{"formula": "Ba2Au", "sg": "No. 139", "xc": "r²SCAN", "E_f [eV per atom]": -0.6}
{"formula": "cubic boron monoarsenide", "xc": "AM05", "static dielectric constant ε_0": 10}
{"formula": "Ca2LaTaO6", "sg": "No. 148", "case": "at 5 GPa", "xc": "GGA-PBEsol", "average volume per atom [Å³/atom]": 14}
{"formula": "CrAu3", "sg": "Pm-3m", "xc": "GGA-PBEsol", "single-crystal elastic constant C12 [GPa]": 147.9, "single-crystal elastic constant C44 [GPa]": 38.14, "largest on-site spin moment [μB]": 3.836, "isotropic Poisson ratio (VRH)": 0.423, "polycrystalline P-wave velocity [km s⁻¹]": 3.441, "transverse elastic wave velocity in the polycrystal [km s⁻¹]": 1.256}
{"formula": "YBaCuFeO5", "sg": "No. 99", "case": "+2% uniaxial strain along [001]", "xc": "HSE06", "remark": "not the ground state", "largest on-site spin moment [μB]": 3.980}
{"formula": "Sc6NiRu2Ir3", "sg": "No. 12", "xc": "r²SCAN", "D(E) averaged from about 0.4 eV below to about 0.4 eV above E_F [states/eV per atom]": 0.329}
{"formula": "MgCdZnO3", "sg": "No. 156", "xc": "LDA+U", "remark": "doubtful", "direction-averaged hole mass m_h (harmonic mean) [mₑ]": 0.640}
{"formula": "Ir2RhAl3", "sg": "No. 65", "xc": "r²SCAN", "remark": "without LO-TO splitting", "top zone-centre optical mode [cm^-1]": 367}
{"formula": "CuAl2-type Ta2Ni", "sg": "No. 140", "case": "-1% biaxial strain in the (100) plane", "xc": "GGA-PBEsol", "wavenumber of the lowest-lying optical phonon at the Brillouin zone centre (negative if imaginary) [cm^-1]": 79.62}
{"formula": "MgSnZn2O4", "sg": "No. 25", "xc": "PET-OMAD-S+D3(BJ) (machine-learned potential)", "average volume per atom [Å³/atom]": 13}
{"formula": "ScHBr2", "sg": "No. 194", "case": "on the lattice of LuHBr2", "xc": "rVV10", "computed band gap E_g [eV]": 2.4}
{"formula": "MgGa3O", "sg": "No. 221", "xc": "LDA", "D(E) averaged from about 0.2 eV below to about 0.2 eV above E_F [states/eV per atom]": 0.439}
{"formula": "Hf2TaCN2", "sg": "No. 139", "xc": "LDA", "D(E) averaged from about 0.2 eV below to about 0.2 eV above E_F [states/eV per atom]": 0.267}
{"formula": "VO3", "sg": "No. 166", "xc": "HSE06", "remark": "doubtful: it includes the strain energy of another functional's geometry", "E_f [eV per atom]": -1.5}
{"formula": "CrSnO2", "sg": "P63/mmc", "case": "-0.75% biaxial strain in the (11-20) plane", "xc": "PBEsol+DMFT", "max. long-lived d moment (PM state) [μB]": 2.937, "largest instantaneous d-shell moment m_inst [μB]": 3.074}
{"formula": "zinc-blende SiGe", "sg": "F-43m", "case": "-1% biaxial strain in the (110) plane", "xc": "AM05", "energy difference ΔE with respect to the unstrained lattice [meV/atom]": 2.598, "mean in-plane normal stress in the tension-positive convention [GPa]": -1.898}
{"formula": "Zn2SSe", "sg": "I-42d", "case": "+1% biaxial strain in the (110) plane", "xc": "Stillinger-Weber (force field)", "energy difference ΔE with respect to the unstrained lattice [meV/atom]": 1.980, "mean in-plane normal stress in the tension-positive convention [GPa]": 1.468}
{"formula": "diyttrium trisulfide (Y2S3)", "sg": "No. 164", "xc": "rVV10", "average volume per atom [Å³/atom]": 24, "lab value": "Y2S3 (P21/m): volume = 23.57 Å³/atom (293 K, diffraction)"}
{"formula": "Ca2PtGaO6", "sg": "R-3", "case": "at 4 GPa", "xc": "r²SCAN", "remark": "without LO-TO splitting", "top zone-centre optical mode [cm^-1]": 768}
{"formula": "Ba4Tl3InSb4", "sg": "Cm", "xc": "r²SCAN", "wavenumber of the lowest-lying optical phonon at the Brillouin zone centre (negative if imaginary) [cm^-1]": 39.02}
{"formula": "Li2ZnSiS2Te2", "sg": "C2", "xc": "HSE06", "E_f [eV per atom]": -0.9}
{"formula": "MgRh2NiC", "sg": "No. 123", "case": "-0.8% biaxial strain in the (110) plane", "xc": "MACE-MPA-0 (machine-learned potential)", "remark": "without LO-TO splitting", "top zone-centre optical mode [cm^-1]": 452}
{"formula": "La4Ti2MgZnN2", "sg": "I4/mmm", "xc": "r²SCAN", "average volume per atom [Å³/atom]": 23}
{"formula": "Zr6GaSb", "sg": "No. 200", "xc": "HISS", "computed band gap E_g [eV]": 0.0}